Calculated properties

With DFT-PBEsol, we obtain for RuOsSi2 (Fm-3m) an atomic volume of 12 A^3/atom. Calculations on trigonal DyAl2Si2 (P-3m1, No. 164) with DFT (r2SCAN) yield an atomic volume of 20 A^3/atom. When it is measured, the volume is 19.93 Å³/atom (diffraction).